Simulation summary

Calculations on Ti2Nb3Fe in R-3m with DFT-r2SCAN yield a density of states within about 0.4 eV of the Fermi level of 0.803 states/eV per atom and a highest zone-centre vibration of the computed cell of 334.1 cm⁻¹.

With DFT-HSE06, we obtain for Li6OTe2 in Fm-3m a formation energy of -1.35 eV per atom.

Calculations on Rb6OTe2 in Fm-3m with MACE-MPA-0 (machine-learned potential) yield a formation energy of -1.02 eV per atom.

Calculations on LaCd2 in P6/mmm with DFT-PBEsol yield a calculated band gap of 0.00 eV.

With HISS+SOC, we obtain for CaAuNiGe2 in I-4m2 a calculated band gap of 0.00 eV.

Calculations on InAl2As2Bi in Pm with SOGGA11 (remark: without LO-TO splitting) yield a highest zone-center phonon frequency of 365 cm⁻¹.

With optB88-vdW, we obtain for SnWMoSe6 in Cm (on the lattice of SnWMoS6) a density of states within about 0.2 eV of the Fermi level of 0.287 states/eV per atom.

Calculations on CaScNi2Ga2 in P-3m1 with MACE-MPA-0 (machine-learned potential) (remark: without LO-TO splitting) yield a highest zone-center phonon frequency of 227 cm⁻¹.

Calculations on SnGe2SiO8 in C2/m with B3LYP yield a calculated smallest direct gap of 3.931 eV.

With HSE12s, we obtain for Zr6NiGa2 in P-62m (remark: without LO-TO splitting) a highest zone-center phonon frequency of 223 cm⁻¹.

Calculations on CdBe4Te5 in I-4m2 with B3PW91 yield a calculated smallest direct gap of 2.981 eV.

Calculations on BaPt3Ag2 in P6/mmm with DFT-PBEsol yield a lowest optical phonon at the zone centre (negative if imaginary) of 33.58 cm⁻¹.

Calculations on PdCuAl2 in P4/mmm with DFT-PBEsol yield a density of states within about 0.2 eV of the Fermi level of 0.210 states/eV per atom, a mean Fermi velocity of 10.92 10⁵ m/s, a shear modulus (Hill average) of 54.35 GPa, a Young's modulus (Hill average) of 145.8 GPa, an elastic constant C11 of 254.7 GPa and an elastic constant C12 of 64.71 GPa.

With DFT-r2SCAN, we obtain for ordered SnS0.5Te0.5 in R-3m (on the lattice of Pb2STe) (remark: without LO-TO splitting) a highest zone-center phonon frequency of 193 cm⁻¹.

With DFT-r2SCAN, we obtain for β-Ga2O3 (-1.6% uniaxial strain along [100]) (remark: without LO-TO splitting) a highest zone-center phonon frequency of 763 cm⁻¹. In the lab, unstrained Ga2O3 (beta (monoclinic), C2/m) shows a highest zone-centre phonon of 766.2 cm⁻¹ (single crystal, Raman spectroscopy).

With DFT-r2SCAN, we obtain for SrCaAsCl in R3m a calculated band gap of 1.71 eV.

With B1WC, we obtain for Si in Ia-3 a volume of 17.9 Å³ per atom. In experiments on Si (Ia-3), the volume is 18.26 Å³/atom (diffraction).

With vdW-DF-cx, we obtain for Ti3WAu2 in P4/mmm a density of states within about 0.2 eV of the Fermi level of 1.002 states/eV per atom and a spin polarisation near the Fermi level of 5.32 %.

Calculations on CuTl2PS2 in I-4m2 with DFT-r2SCAN (remark: without LO-TO splitting) yield a highest zone-center phonon frequency of 281 cm⁻¹.

Calculations on NiAs-type NbS in P63/mmc (+2% uniaxial strain along [1-100], other dimensions held) with DFT-HSE06 yield a calculated band gap of 0.00 eV.

Calculations on Ti3MoRu2 in P4/mmm with DFT-r2SCAN yield a density of states within about 0.2 eV of the Fermi level of 0.660 states/eV per atom, a Drude plasma energy (mean over directions) of 5.556 eV, a Drude plasma energy (in the basal plane) of 5.920 eV, a Drude plasma energy (along c) of 4.744 eV, a resistivity times mean free path, ρλ (mean over directions) of 9.153 10⁻¹⁶ Ω m² and a resistivity times mean free path, ρλ (in the basal plane) of 7.841 10⁻¹⁶ Ω m².

With DFT-PBEsol, we obtain for D019 Fe3Sn in P63/mmc (-2.4% biaxial strain in the (0001) plane) (remark: without LO-TO splitting) a highest zone-center phonon frequency of 305 cm⁻¹.

Calculations on CsRbCa2As2 in P4mm (on the lattice of CsRbCa2P2) with PBE0 yield a calculated band gap of 2.84 eV.

With MS-B86bl, we obtain for Na2InBiIBr5 in P1 a hole mass (harmonic mean over directions) of 0.581 m_e.